Calculated properties

Q: What does LDA give for hcp Hf (space group P63/mmc) (at 1.5 GPa) (remark: without LO-TO splitting)?
A: The maximum zone-center phonon frequency (no LO-TO splitting) is 116 cm-1.

Experiment gives CdSe (F-43m) a band gap of 1.7 eV (zincblende, 300 K).
Q: What does WC give for cubic cadmium selenide (space group F-43m, #216)?
A: The computed energy gap is 0.44 eV.

Task: estimate the GFN1-xTB (tight binding) result for Al1 Ga2 P3 (space group I-4m2, #119).
Answer: cell volume per atom 22.1 Å^3/atom

Task: estimate the PET-OMAD-S (machine-learned potential) result for Al2AsP (space group P-4m2) (3 + 3 superlattice).
Answer: cell volume per atom 21.6 Å^3/atom

When CuSe2 (Pa-3) is measured, the band gap is 0 eV (a metal, no gap).
Q: What does GGA-PBE give for pyrite-type copper diselenide?
A: The computed energy gap is 0.00 eV.

Task: estimate the GGA-PBEsol result for rhombohedral yttrium oxyfluoride (space group R-3m, #166).
Answer: direction-averaged hole mass mh (harmonic mean) 2.666 m_e

In the lab, GaAs (F-43m) at ambient pressure shows a band gap of 1.4 eV (300 K).
Task: estimate the PBE0@PBE result for zinc-blende GaAs (space group F-43m) (at 4 GPa).
Answer: computed minimum vertical band gap 2.400 eV

Q: What does GGA-PBE give for half-Heusler zirconium nickel tin (space group F-43m, #216)?
A: The direction-averaged hole mass mh (harmonic mean) is 0.639 m_e.